First-principles data

Within DFT (LDA), BaO5Sm2Zn (space group Pnma) is found to have a unit-cell edge length a of 12.352 angstrom, a b-axis lattice constant of 5.715 angstrom and a c-axis lattice parameter of 7.080 angstrom. In experiments on it, a = 12.588, b = 5.812, c = 7.204 Å (powder X-ray Rietveld refinement, on the paper's own axes).
Ag2Gd (space group I4/mmm) was studied in vdW-DF2, where its heat of formation equals -0.4 eV per atom.
Within AM05, alpha-IO7Sb5 (remark: it relaxed far from the starting structure) is found to have a calculated band gap Eg of 2.6 eV. As measured, IO7Sb5 (P21/c) has an optical gap of 3.3 eV (2MC, single crystal, 298 K, optical absorption edge).
Within DFT-PBEsol, 6H-perovskite Ba3MgO9Sb2 is found to have a unit-cell edge length a of 5.828 angstrom and a c-axis lattice parameter of 14.439 angstrom. When it is measured, a = 5.844, c = 14.409 Å (diffraction).
Bi7O5F11 (space group C2) was studied in AM05, where its atomic volume equals 15 Å³ per atom. When Bi7O5F11 (C2) is measured, the volume is 14.85 Å³/atom (293 K, diffraction).
Within DFT-r2SCAN, MnAl2O4 spinel (space group Fd-3m) is found to have a crystal cohesive energy of 6.04 eV per atom.
3R-copper(I) chromite was studied in optB88-vdW, where its incompressibility equals 155 GPa. As measured, it has a bulk modulus of 156.7 GPa (powder, high-pressure X-ray diffraction).
Within LAK, rock-salt yttrium monoantimonide is found to have an elastic modulus C33 of 138 GPa, an elastic modulus C44 of 26.5 GPa and an elastic modulus C66 of 26.5 GPa.
chalcopyrite cadmium silicon diarsenide (space group I-42d) was studied in DFT-r2SCAN, where its ion-clamped dielectric constant equals 11.3. Experimentally, CdSiAs2 (I-42d) has an electronic permittivity of 11.6 (in the basal plane).
Cd4I3P2 (space group Pbca) was studied in revPBE, where its atomic volume equals 32 Å³ per atom. In the lab, it shows a volume of 28.83 Å³/atom (diffraction).
cubic nickel(II) chromite was studied in B3LYP, where its unit-cell edge length a equals 8.386 angstrom. In the lab, it shows a = 8.319 Å (nichromite, cubic, powder X-ray diffraction).
Within r²SCAN+U, orthoferrite YbFeO3 (space group Pnma) is found to have a magnetic moment per atom of 0.2 μB per atom. Experiment gives it a saturation moment per atom of 0.009 μB (orthoferrite, in a saturating field, weak ferromagnetic moment of canted antiferromagnet).